DFT results

Formula  Space group  System  Theory  Remark  Result  observed
luberoite (Pt5Se4)  -  -4.5% biaxial strain in the (001) plane, other dimensions held  GFN1-xTB (tight binding)  -  near-Fermi-level density of states (DOS, window half-width ≈ 0.4 eV) 0.345 states/eV per atom; elastic strain energy 74.60 meV/atom; mean biaxial stress (tension positive) -15.29 GPa  -
NiCo2Ir  No. 25  -  vdW-DF-C09  -  E_f 0.02 eV per atom  -
NbNa3O8  No. 121  -  PBE  doubtful  me* 1.64 m₀  -
In4BaSi3  No. 123  +2.4% uniaxial strain along [100]  revTPSS  -  computed energy band gap 0.00 eV  -
T′-phase lanthanum cuprate  -  +2.4% uniaxial strain along [110]  PBEsol  -  volume 14.2 Å3/atom  unstrained La2CuO4 (Cmce): volume = 13.58 Å³/atom (diffraction)
GaAl3P2As2  Pm  +2.4% uniaxial strain along [001], other dimensions held  PET-OMAD-S (machine-learned potential)  -  elastic strain energy 5.077 meV/atom; applied uniaxial stress (σ > 0 for tension) 3.102 GPa  -
Ta2CN  No. 59  -  PBE  -  near-Fermi-level density of states (DOS, window half-width ≈ 0.4 eV) 0.366 states/eV per atom; ΔE relative to the Pmmm configuration 11.64 meV/atom  -
ordered KCl0.5Br0.5  No. 123  -  r²SCAN  -  D_calc 2.384 g cm⁻³; mean nearest-neighbor separation 3.230 Å  -
molybdenum (Mo)  -  +1.5% biaxial strain in the (001) plane  LAK  -  near-Fermi-level density of states (DOS, window half-width ≈ 0.2 eV) 0.538 states/eV per atom; mean Fermi velocity ⟨vF⟩ 8.312 10⁵ m/s  -
Ga3AsSb2  No. 44  -1.6% uniaxial strain along [100]  PBE  -  volume 27.5 Å3/atom  -
BiBe2Cl  No. 156  -  LDA  doubtful; without LO-TO splitting  highest optical phonon frequency at Γ 446 cm-1  -
Ge3C  P63mc  -  GFN1-xTB (tight binding)  -  bulk modulus B 95 GPa  -